Simulation summary

α-B [R-3m]
functional: optB88-vdW
computed minimum vertical band gap: 1.912 eV
lab value: B (amorphous): smallest direct gap = 1.38 eV (film, from spectral dependence of imaginary permittivity, optical constants)

ordered GeSe0.25Te0.75 [Pm], +1.6% strain applied along the [100] axis
functional: LDA
mean atomic volume: 24.7 Å³ per atom

ordered Mg0.5Cd0.25Zn0.25O [P3m1], +1.2% isotropic strain within the (0001) plane
functional: evGW@r2SCAN
computed bandgap: 2.94 eV

FeRh2Al4 [I4/mmm]
functional: PBEsol
N(E) within ~0.2 eV of EF: 0.404 states/eV per atom
shear modulus (VRH average): 94.41 GPa
E_VRH: 239.1 GPa
second-order elastic constant C11: 280.2 GPa
second-order elastic constant C12: 112.5 GPa
second-order elastic constant C13: 121.2 GPa

orthorhombic AgCNS [Pnnm], +3% biaxial strain in the (001) plane, other dimensions held
functional: HSE06
computed minimum vertical band gap: 3.476 eV

TaAl6 [C2/m]
functional: BEEF-vdW
mean atomic volume: 16.6 Å³ per atom

B5Al3PSb7 [Pmm2]
functional: r2SCAN
heat of formation: 0.22 eV/atom

TlPrCdSe3 [Cmcm]
functional: PBEsol
ρ: 6.837 g/cm³
average distance from each atom to its closest neighbor: 2.779 angstrom
unit-cell parameter a: 4.278 angstrom
b-axis lattice constant: 14.17 angstrom
unit cell dimension c: 11.13 angstrom
average distance from the Tl site to its 13 nearest neighbors: 3.682 angstrom

GaAl2PAs2 [Imm2]
functional: PBEsol
mean atomic volume: 22.0 Å³ per atom

NiCr2SnO6 [R3]
functional: rigid-ion Morse (force field)
second-order elastic constant C44: 103.5 GPa
isotropic Poisson ratio (VRH): 0.290
vL (polycrystal): 7.527 km/s
polycrystalline shear wave velocity: 4.093 km/s
Debye characteristic temperature from elastic data: 621.2 K

NaBa4Ta3O12 [Im-3m]
functional: PBEsol
computed minimum vertical band gap: 3.069 eV

Mn6BGe2 [P-62m], +1.5% uniaxial strain along [11-20], other dimensions held
functional: r2SCAN
net spin moment: 2.11 Bohr magnetons per atom

ordered Ge0.75Sn0.25Se0.5Te0.5 [P4mm]
functional: PBEsol
mean atomic volume: 25.2 Å³ per atom

Y2AuMg [Fm-3m], -2% biaxial strain in the (111) plane
functional: PBEsol
N(E) within ~0.2 eV of EF: 0.855 states/eV per atom
Fermi-surface average of vF: 3.332 10⁵ m/s
E(ε) − E(0): 6.905 meV per atom
average of the two in-plane principal stresses (tension taken as positive): -2.507 GPa

Mo3Rh4Co [Cmm2]
functional: vdW-DF-cx
N(E) within ~0.2 eV of EF: 1.104 states/eV per atom

BaPdO3 [P63/mmc]
functional: r2SCAN
mh* (harmonic average over directions): 2.925 m_e

Cu2GeTe3 [Immm]
functional: PET-MAD-S 1.6 (machine-learned potential)
mean atomic volume: 22.1 Å³ per atom

C20H14N4 [P-1], under 1.5 GPa
functional: rVV10
mean atomic volume: 8.8 Å³ per atom
lab value: C20H14N4 (P-1) at ambient pressure: volume = 10.10 Å³/atom (150 K, diffraction)

cubic CdSe [F-43m], +2.4% isotropic strain within the (110) plane
functional: HSE12s
computed bandgap: 1.40 eV
lab value: unstrained CdSe (sphalerite, F-43m): band gap = 1.7 eV (300 K, direct)

SiF4 [C2/c]
functional: HSE06+D3
remark: doubtful: two programs disagree under rVV10
mean atomic volume: 15.1 Å³ per atom
lab value: SiF4 (I-43m): volume = 15.83 Å³/atom (diffraction)

GaAlNSb [Cm], Cm site ordering, fraction of unlike pairs = 50%
functional: PBEsol
remark: doubtful: a label or description may not fit the structure that was computed
N(E) within ~0.4 eV of EF: 0.252 states/eV per atom
energy relative to the ordered Pmc21 structure: 17.30 meV per atom

B4P3Bi [Amm2]
functional: LDA
computed bandgap: 0.00 eV

C5H4N2O2 [P21/m], -1% strain applied along the [010] axis
functional: HSE06+D3
computed bandgap: 4.39 eV

Ba2Sc2O5 [Pbam]
functional: r2SCAN
absorption edge at α = 10 μm⁻¹: 4.795 eV
reflectivity R(λ = 589 nm): 12.69 %
real refractive index (589 nm): 2.106
extinction coefficient κ (λ = 589 nm): 0.000
real refractive index (193 nm): 2.348
extinction coefficient κ (λ = 193 nm): 1.149

Rb2SeI6 [Fm-3m]
functional: HSEsol
remark: without LO-TO splitting
highest optical phonon frequency at Γ: 191 cm^-1

NaBrF2 [R-3m]
functional: DD-RSH-CAM
computed bandgap: 5.91 eV

Ti2W7 [P-3m1]
functional: LDA
computed bandgap: 0.00 eV

CsCrS2 [Immm], ferromagnetic (100) planes stacked antiferromagnetically
functional: r2SCAN
ρ: 3.376 g/cm³
average distance from each atom to its closest neighbor: 2.568 angstrom

Pt2Ga2Sn [P-3m1]
functional: HSE12
lowest zone-center optical phonon frequency (negative if imaginary): 65.43 cm^-1

TaWN2 [P-6m2]
functional: r2SCAN
lowest zone-center optical phonon frequency (negative if imaginary): 127.5 cm^-1

Co2PtPd [Pmmm], using the Co2PtCu cell parameters
functional: r2SCAN
N(E) within ~0.2 eV of EF: 0.678 states/eV per atom
Fermi-surface average of vF: 4.464 10⁵ m/s
spin polarization near the Fermi level: -54.39 %
largest on-site spin moment: 2.089 Bohr magnetons
orbital moment m_orb of the most strongly magnetic element: 0.076 Bohr magnetons

PbCd4Se5 [Imm2], -4.5% uniaxial strain along [001]
functional: mBJ
electron effective mass m*: 0.52 m_e